[DFT (PBEsol)] wurtz-stannite Ag2CdS4Si, [010], [100] shear strain component = +1.2%: theoretical minimum vertical band gap = 1.029 eV [experiment: unstrained Ag2CdS4Si (Pmn21): band gap 2.56 eV (powder, diffuse reflectance)]
[HSE06 hybrid DFT] BeHgS3Zn in No. 44, (100)-plane biaxial strain: -1.5%: theoretical minimum vertical band gap = 2.363 eV
[HSE06 hybrid DFT] ordered Cd0.5Zn0.5In2O4 in No. 160, (0001)-plane biaxial strain: +1.6%: theoretical minimum vertical band gap = 2.028 eV, strain energy per atom = 5.579 meV/atom, average in-plane stress (tensile positive) = 4.169 GPa
[DSH] CdCsNaS2 in No. 119: theoretical minimum vertical band gap = 3.485 eV